DFT results

At the LDA level, Hf₂CN in P4/mmm (remark: doubtful: it includes the strain energy of another functional's geometry) shows a configurational energy (Pmm2 ordering taken as zero) of -2.000 meV per atom. According to TPSS, Rb₂PbTe₂ in Ibam (remark: doubtful) has an electron band mass of 1.01 m₀. According to r²SCAN+D3(BJ), ordered Hf₀.₅Ti₀.₅Br₃ in P3̄1m (+3% equibiaxial strain in (112̄0)) (remark: doubtful: the run may have ended in a false, metastable or unconverged electronic or spin state) has a minimum first-shell coordination distance d_min of Ti of 2.621 Å and a maximum first-shell bond length around titanium of 2.626 Å. According to MACE-MPA-0 (machine-learned potential), VFeCoGa in P4₂22 has a bulk modulus B0 of 195 GPa. According to PET-OMat-S (machine-learned potential), MgScIn₆ in P4/mmm (remark: without LO-TO splitting) has an ω_max(Γ) of 162 cm^-1. As measured, unstrained InN (P63mc) has a volume of 15.39 Å³/atom (diffraction). At the GFN1-xTB (tight binding) level, B1 indium nitride (-2.4% equibiaxial strain in (001)) shows an atomic volume of 13.8 Å^3/atom. According to HSE06+D3(BJ), Sn₄Ta₄TeSe₃ in I4mm (-2% equibiaxial strain in (001)) has a calculated Eg of 0.00 eV. At the HSE06 level, TiRhCoCd in F4̄3m shows a calculated Eg of 0.00 eV.